Computed values

Calculations on monoclinic ordered Ga₀.₇₅Al₀.₂₅N (No. 6) ([010], [001] shear strain component = +4.5%) with HSE06@PBE yield a calculated lowest direct band-gap energy E_dir of 3.600 eV. When Ga0.75Al0.25N (alloy, P63mc) is measured, the band gap is 3.95 eV (film, 106 nm, 300 K, spectroscopic ellipsometry).

With PBE+U, we obtain for orthorhombic CsK₂Fe₂O₄ (No. 63) a unit cell dimension a of 6.401 angstrom, a b-axis length of 9.655 angstrom and a unit cell dimension c of 11.29 angstrom.

Calculations on Mg3As2 (P-3m1) (on the lattice of Mg3Sb2) with PBE0 yield a calculated band gap of 1.32 eV. In experiments on unstrained Mg3As2 (cubic, Ia-3), the band gap is 2.6 eV.

With PET-MAD-S 1.6 (machine-learned potential), we obtain for rhombohedral ordered SnS₁.₇₅Se₀.₂₅ (No. 160) (remark: without LO-TO splitting) a highest-frequency Γ mode without LO–TO splitting of 321 cm^-1.